* hexagonal ZrZn3(10-10) [P63/mmc]: r2SCAN E_vac − EF 4.34 eV
* Ti8N9 [C2/m], (001) surface: r2SCAN E_vac − EF 3.38 eV
* rhombohedral K3Sc4Te8(0001) [R-3m]: r2SCAN+rVV10 E_vac − EF 2.00 eV
* NaLaNi4In4 [P2/m], (100) surface, no spin: PBEsol E_vac − EF 3.05 eV
* cubic TiPd2Be(311) [Fm-3m]: r2SCAN E_vac − EF 4.25 eV
* Sn3Te [P4/mmm], (001) surface: r2SCAN+rVV10 E_vac − EF 4.35 eV
* orthorhombic YTaN2(112) [Pnma]: r2SCAN E_vac − EF 3.58 eV
* trigonal Co3Ir2Ga4Al2(01-13) [P-3m1], spin-paired calculation: PBEsol E_vac − EF 4.77 eV
* rhombohedral Zr6Ru6OsAl(8-3-52) [R-3]: r2SCAN E_vac − EF 3.57 eV
* cubic PtGaSi(110) [F-43m]: r2SCAN E_vac − EF 4.80 eV
* tetragonal NbMo7(211) [P4/mmm]: r2SCAN E_vac − EF 3.82 eV
* Ge4Te5 [P-3m1], (01-13) surface: r2SCAN+rVV10 E_vac − EF 4.56 eV
* NiAs-type PtSn(10-10) [P63/mmc]: PBEsol E_vac − EF 4.39 eV
* orthorhombic PrPt(001) [Pnma]: r2SCAN E_vac − EF 2.86 eV
* monoclinic trivanadium heptaoxide(001) [C2/m]: r2SCAN E_vac − EF 5.43 eV
* orthorhombic ZrIrGa2(010) [Cmcm]: r2SCAN E_vac − EF 4.59 eV
* orthorhombic Hf3WC4(021) [Cmmm]: r2SCAN E_vac − EF 3.38 eV
* orthorhombic Y2Pt(011) [Pnma]: r2SCAN E_vac − EF 2.85 eV
* orthorhombic YPd(001) [Pnma]: r2SCAN E_vac − EF 3.19 eV
* FeB-type zirconium monosilicide(211): PBEsol E_vac − EF 3.79 eV
* C40 vanadium disilicide(11-21) [P6222]: r2SCAN E_vac − EF 4.42 eV [experimental value: VSi2 (P6422): work function 4.63 eV (photoemission in ultrahigh vacuum)]
* Au4Bi2Sb3 [P63/mmc], (0001) surface: r2SCAN+D4 E_vac − EF 3.94 eV
* cubic Cu2NiSi(110) [F-43m], spin-paired calculation: r2SCAN E_vac − EF 4.95 eV
* monoclinic Y4Mg3Si2(10-1) [P2/m]: r2SCAN E_vac − EF 3.32 eV
* Zr5Ge3Te [P21/c], (100) surface: r2SCAN E_vac − EF 3.82 eV
* cubic Ra2RhH6(551) [Fm-3m]: r2SCAN E_vac − EF 2.15 eV
* orthorhombic Ta3Ir12Ge2(010) [C222]: PBEsol E_vac − EF 4.57 eV
* trigonal Ti3O(11-23) [P312]: r2SCAN E_vac − EF 3.78 eV
* monoclinic NaLi3Rh2O6(131) [C2/m]: r2SCAN E_vac − EF 4.43 eV
* tetragonal Fe4CoAl(110) [P4/mmm]: r2SCAN E_vac − EF 4.81 eV
* hexagonal TaCo3(0001) [P63/mmc]: r2SCAN E_vac − EF 4.79 eV
* trigonal Ta3In2C2(0001) [P-3m1]: r2SCAN E_vac − EF 4.15 eV